Calculations on AgAl4 in R-3m, #166 (-1.2% uniaxial strain parallel to [1-100]) with r2SCAN yield an electronic DOS in a window of about ±0.2 eV centered on the Fermi energy of 0.290 states/eV per atom, a strain energy E_s of 0.708 meV atom⁻¹ and an applied uniaxial stress (σ > 0 for tension) of -1.281 GPa. Calculations on CrVMoN3 in P3m1 with WC (remark: doubtful) yield an electronic DOS in a window of about ±0.2 eV centered on the Fermi energy of 0.520 states/eV per atom, an electron spin polarization in an energy window around E_F of -30.45 % and a maximum atom-resolved spin moment of 1.801 μB. Calculations on manganese aluminium boride MAB phase with PBEsol yield an electronic DOS in a window of about ±0.2 eV centered on the Fermi energy of 0.547 states/eV per atom, an electron spin polarization in an energy window around E_F of 17.83 % and a maximum atom-resolved spin moment of 0.346 μB. As measured, it has an ordered moment of 0.71 μB (for Mn, 1.6 K, neutron powder diffraction). With HSE06, we obtain for Sn5C4O in R-3m, #166 an electronic DOS in a window of about ±0.2 eV centered on the Fermi energy of 0.163 states/eV per atom.